SrAg2GeS4 (I-42m): calculated and measured properties

### Band gap
| source | value | notes |
|---|---|---|
| lab | 1.73 eV | tetragonal Ag2BaGeS4 type, powder, diffuse reflectance |
| HSE06 | 1.36 eV | calculated |
| r2SCAN+rVV10 | 0.73 eV | calculated |
| DD-RSH-CAM with spin-orbit coupling | 1.92 eV | calculated |
| HSE06+D3 | 1.38 eV | calculated |
| DD-r2SCANH with spin-orbit coupling | 1.78 eV | calculated |
| r2SCAN | 0.76 eV | calculated |

### Density
| source | value | notes |
|---|---|---|
| lab | 4.688 g/cm³ | tetragonal, calculated from X-ray cell |
| r2SCAN | 4.64 g/cm³ | calculated |
| r2SCAN+rVV10 | 4.74 g/cm³ | calculated |
| HSE06+D3 | 4.88 g/cm³ | calculated |
| HSE06 | 4.6 g/cm³ | calculated |